Computed values

phi-AgIn$_2$ by WC → atomic volume 22.3 Å³/atom [measured: volume 22.17 Å³/atom (diffraction)]
AlHNaSb (space group P6$_3$mc, hexagonal) by CAM-B3LYP → atomic volume 22.4 Å³/atom